1. ordered PbZr$_{0.5}$Ti$_{0.5}$O$_3$ (space group Pmm2): GGA-PBEsol (remark: without LO-TO splitting) highest zone-center phonon 714 cm⁻¹
2. CuAu-ordered In$_{0.5}$Ga$_{0.5}$Sb (space group P-4m2): SevenNet-l3i5 (machine-learned potential) (remark: without LO-TO splitting) highest zone-center phonon 178 cm⁻¹
3. Bi$_2$Cu (space group I4/mmm), same cell size and shape as CuIn$_2$: PBE+D3(BJ) (remark: without LO-TO splitting) highest zone-center phonon 160 cm⁻¹
4. alpha-titanium (space group P6$_3$/mmc): r²SCAN (remark: without LO-TO splitting) highest zone-center phonon 172 cm⁻¹
5. ordered Cd$_{0.75}$Mg$_{0.25}$Se$_{0.75}$Te$_{0.25}$ (space group P3m1): PET-OMAD-S (machine-learned potential) (remark: without LO-TO splitting) highest zone-center phonon 299 cm⁻¹
6. ordered CdS$_{0.5}$Te$_{0.5}$ (space group P-4m2): LAK (remark: without LO-TO splitting) highest zone-center phonon 227 cm⁻¹
7. ε-iron monosilicide: revPBE (remark: without LO-TO splitting) highest zone-center phonon 471 cm⁻¹; vs measured: highest zone-centre phonon 436 cm⁻¹ (cubic B20, Raman scattering)
8. Ruddlesden-Popper strontium orthotitanate: GGA-PBEsol (remark: without LO-TO splitting) highest zone-center phonon 557 cm⁻¹; vs measured: highest zone-centre phonon 578 cm⁻¹ (powder, Raman)
9. InAlP2 (space group P-4m2), +1.6% biaxial strain in the (001) plane, other dimensions held: PET-MAD-S 1.6 (machine-learned potential) (remark: without LO-TO splitting) highest zone-center phonon 387 cm⁻¹
10. HfRuN2 (space group P4/mmm): PET-OMat-S (machine-learned potential) (remark: without LO-TO splitting) highest zone-center phonon 492 cm⁻¹
11. B$_2$NP (space group P-6m2): PBE+D3(BJ) (remark: without LO-TO splitting) highest zone-center phonon 1339 cm⁻¹
12. tausonite (strontium titanate), (110) in-plane biaxial strain of +2%: GGA-PBE (remark: without LO-TO splitting) highest zone-center phonon 503 cm⁻¹; vs measured: unstrained SrTiO3 (cubic perovskite, Pm-3m): highest zone-centre phonon 546.1 cm⁻¹ (single crystal, 300 K, FTIR reflectivity)
13. CdZn2O3 (space group Imm2), -1.5% biaxial strain in the (001) plane: GGA-PBEsol (remark: without LO-TO splitting) highest zone-center phonon 534 cm⁻¹
14. ordered Cd$_{0.5}$Hg$_{0.5}$S$_{0.5}$Se$_{0.5}$ (space group P3m1), -0.75% [11-20] uniaxial strain: GGA-PBE (remark: without LO-TO splitting) highest zone-center phonon 233 cm⁻¹
15. In$_2$Zn$_3$S$_6$ (space group P3m1): PBE+D3(BJ) (remark: without LO-TO splitting) highest zone-center phonon 386 cm⁻¹
16. MgCu2-type Al$_2$Sr: PW91 (remark: without LO-TO splitting) highest zone-center phonon 285 cm⁻¹
17. MgSiO3 (space group R3c), -2.4% uniaxial strain along [1-100]: rigid-ion Morse (force field) (remark: without LO-TO splitting) highest zone-center phonon 957 cm⁻¹; vs measured: unstrained MgSiO3 (R-3): highest zone-centre phonon 802 cm⁻¹ (powder, 293 K, Raman spectroscopy)
18. wurtzite AlN (space group P63mc): GGA-PBE (remark: without LO-TO splitting) highest zone-center phonon 705 cm⁻¹; vs measured: AlN (F-43m): highest zone-centre phonon 646 cm⁻¹ (film, infrared spectroscopic ellipsometry)
19. ordered Mg$_{0.75}$Zn$_{0.25}$O (space group Pm-3m): GGA-PBE (remark: without LO-TO splitting) highest zone-center phonon 506 cm⁻¹
20. PdCoNi (space group I4mm): MACE-MPA-0 (machine-learned potential) (remark: without LO-TO splitting) highest zone-center phonon 231 cm⁻¹
21. PbPdAu$_2$O$_4$ (space group I-4m2): SevenNet-0 (machine-learned potential) (remark: without LO-TO splitting) highest zone-center phonon 449 cm⁻¹
22. AuInO (space group Cmme): MACE-MPA-0 (machine-learned potential) (remark: without LO-TO splitting) highest zone-center phonon 543 cm⁻¹
23. ordered AgCl$_{0.8}$Br$_{0.2}$ (space group I4/mmm): PET-OMat-S (machine-learned potential) (remark: without LO-TO splitting) highest zone-center phonon 175 cm⁻¹
24. ordered InP$_{0.5}$As$_{0.5}$ (space group P-4m2), (100) in-plane biaxial strain of +1%: LDA (remark: without LO-TO splitting) highest zone-center phonon 297 cm⁻¹
25. ZnSiN2 (space group P3m1): GGA-PBEsol (remark: without LO-TO splitting) highest zone-center phonon 999 cm⁻¹
26. Pb2HgSTe2 (space group P3m1): PET-MAD-S 1.6 (machine-learned potential) (remark: without LO-TO splitting) highest zone-center phonon 215 cm⁻¹
27. cesium peroxide (space group Immm), (100) in-plane biaxial strain of +2%: GGA-PBEsol (remark: without LO-TO splitting) highest zone-center phonon 830 cm⁻¹; vs measured: unstrained CsO (Immm): highest zone-centre phonon 742 cm⁻¹ (by Raman scattering)
28. LiBGeO4 (space group I-4): SevenNet-0 (machine-learned potential) (remark: without LO-TO splitting) highest zone-center phonon 863 cm⁻¹
29. ZnB2I8 (space group P-3m1): SevenNet-l3i5+D3(BJ) (machine-learned potential) (remark: without LO-TO splitting) highest zone-center phonon 617 cm⁻¹
30. Ge$_3$S$_2$Se (space group P-3m1): PET-OMAD-S (machine-learned potential) (remark: without LO-TO splitting) highest zone-center phonon 239 cm⁻¹
31. delta-hafnium nitride: r²SCAN (remark: without LO-TO splitting) highest zone-center phonon 500 cm⁻¹
32. VZrC$_2$ (space group P4/mmm): PET-OMAD-S (machine-learned potential) (remark: without LO-TO splitting) highest zone-center phonon 721 cm⁻¹